K2ZnSn2Se6 (space group P4/ncc), on the r2SCAN+rVV10 structure by LC-ωPBE => theoretical least direct gap 7.32 eV
antifluorite magnesium plumbide by r2SCAN+rVV10 => volume 26 Å³ per atom [lab value: volume = 26.38 Å³/atom (293 K, diffraction)]
orthorhombic Ba2SiO4 (space group Pnma) by r2SCANh => theoretical band gap 6.2 eV
LuCo3 (space group R-3m) by MACE-MPA-0 (a learned potential that was trained on PBE), at its own relaxed structure and not DFT's => formation energy -0.2 eV per atom
LaCOB (space group Cm) by r2SCAN+rVV10 => formation energy -3.3 eV per atom
strontium peroxide (space group I4/mmm) by r²SCAN => cohesive energy 4.56 eV per atom
η-Ti₄Ni₂O by r2SCAN+D3 => lattice constant a 11.212 Å [lab value: a = 11.328 Å (X-ray and neutron powder diffraction)]
Ni3V2O8 (space group Cmce) by r2SCAN0 => formation energy -2.3 eV per atom